Crystal	Space group	System	Theory	Remark	Result	experimental value
rhombohedral GaInAsSb	No. 160	+4.5% axial strain in the [0001] direction	vdW-DF-cx	-	volume 30.1 Å³/atom	-
orthorhombic In4PAs3	No. 25	biaxially strained by -2.4% in the (001) plane	PBEsol	-	volume 26.9 Å³/atom	-
rhombohedral LaBiAl2O6	No. 155	biaxially strained by +2% in the (0001) plane	PBE	-	theoretical minimum vertical band gap 2.582 eV	-
Mn2AsPS6	-	2D form, both in-plane lattice constants changed by +3%	HSE06	-	net magnetic moment μ 0.80 μB per atom	-
trigonal TaNbMo2Co8	No. 156	-	PBEsol	doubtful	net magnetic moment μ 0.10 μB per atom	-
orthorhombic SbBN2	No. 35	-	rev-vdW-DF2	-	electronic density of states near the Fermi level (within about 0.2 eV) 0.373 states/eV per atom; average vF 4.422 10⁵ m/s	-
Hf3ZrN4	Pm-3m	-	PBE	-	electronic density of states near the Fermi level (within about 0.2 eV) 0.322 states/eV per atom	-
NiHfO3	R-3	-	PET-OMat-S (machine-learned potential)	-	elastic stiffness constant C44 76.89 GPa; Poisson's ratio (Voigt–Reuss–Hill average) 0.299; polycrystalline P-wave velocity 5.653 km/s; transverse acoustic velocity vT in polycrystalline form 3.025 km/s; Debye temperature from elastic wave velocities 445.6 K	-
Zr2Al3C4	P63/mmc	-	PBE	-	cell length a 3.357 Å; c-axis lattice parameter 22.29 Å; D_calc 4.754 g/cm³; average nearest-neighbour interatomic distance 2.117 Å; minimum distance from Al to its nearest neighbors 1.938 Å; distance from Al to its farthest first-shell neighbor 2.058 Å	Zr2Al3C4 (P63/mmc): a = 3.34 Å (film, in-plane X-ray diffraction); Zr2Al3C4 (P63mc): density 4.73 g/cm³ (ceramic)
cubic CdZn	No. 227	-	r2SCAN	-	volume 18.4 Å³/atom	-
orthorhombic TiZrGe	No. 63	-	PBE	-	electronic density of states near the Fermi level (within about 0.4 eV) 1.187 states/eV per atom; G_VRH 62.03 GPa; modulus of elasticity (Hill average) 159.2 GPa; highest zone-center phonon frequency of the computed cell 284.4 cm-1; Poisson's ratio (Voigt–Reuss–Hill average) 0.283; polycrystalline P-wave velocity 5.696 km/s	-
ferroelectric LiTaO3	R3c	+3.6% biaxial strain in the (0001) plane	GLLB-SC	doubtful	CBM effective mass 1.30 m0	-
orthorhombic Li2PdO2	No. 71	biaxially strained by +3% in the (100) plane	PBE	-	cell length a 2.980 Å; cell length b 3.910 Å; c-axis lattice parameter 9.533 Å; D_calc 4.553 g/cm³; average nearest-neighbour interatomic distance 2.022 Å; minimum distance from O to its nearest neighbors 2.012 Å	Li2PdO2 (Immm): a = 2.975, b = 3.74, c = 9.354 Å (diffraction, on the paper's own axes); unstrained Li2PdO2 (Li2CuO2 type, Immm): density 4.85 g/cm³ (single crystal, X-ray density, single-crystal X-ray diffraction)
tetragonal Co2SiGe	No. 123	-	PBEsol	-	cell length a 4.011 Å; c-axis lattice parameter 2.808 Å; D_calc 8.034 g/cm³; average nearest-neighbour interatomic distance 2.448 Å; minimum distance from Co to its nearest neighbors 2.448 Å; distance from Co to its farthest first-shell neighbor 2.448 Å	-
rhombohedral TaNb6N7	No. 166	-	PBE	-	cell length a 3.128 Å; c-axis lattice parameter 53.57 Å; D_calc 9.180 g/cm³; average nearest-neighbour interatomic distance 2.203 Å	-
Ti2TaNi2PdGe3	Amm2	-	vdW-DF	-	volume 15.4 Å³/atom	-
vacancy-ordered double perovskite Cs2SnCl6	-	-	PBEsol	-	theoretical band-gap energy 2.60 eV	band gap 3.9 eV (vacancy-ordered double perovskite)
Mo2S3Se	-	2D form, both in-plane lattice constants changed by +2.4%	PET-OMat-S (machine-learned potential)	-	strain-induced change in total energy 15.68 meV/atom; mean in-plane 2D stress (positive = tensile) 3.358 N/m	-
SnGe	F-43m	-0.5% uniaxial strain along [111]	CHGNet 0.3.0 (machine-learned potential)	-	strain-induced change in total energy -0.006 meV/atom; stress along the uniaxial loading direction (positive for tension) 0.009 GPa	-
rhombohedral FeCoNi6	No. 166	-	SevenNet-l3i5 (machine-learned potential)	-	lowest optical phonon frequency at Γ (imaginary shown as negative) 94.19 cm-1	-
monoclinic ScAlSi2O7	No. 5	biaxially strained by +0.75% in the (100) plane	PBE	-	strain-induced change in total energy 0.791 meV/atom; avg. in-plane stress (+ = tension) 1.847 GPa	-
Al2NP	P-6m2	-	LDA	-	volume 15.8 Å³/atom	-
tetragonal SiS2	-	biaxially strained by +0.75% in the (001) plane	LDA	-	cell length a 5.408 Å; c-axis lattice parameter 8.574 Å; D_calc 2.443 g/cm³; average nearest-neighbour interatomic distance 2.132 Å; minimum distance from S to its nearest neighbors 2.132 Å; distance from S to its farthest first-shell neighbor 2.132 Å	unstrained SiS2 (I-42d): a = 5.42, c = 8.718 Å (X-ray diffraction); unstrained SiS2 (orthorhombic, Ibam): density 2.04 g/cm³
trigonal Sb2TeSe	No. 156	-	HSE06@PBE	doubtful: the step to a band edge, which was taken from another method's bands, may not hold here	theoretical band-gap energy 0.16 eV	-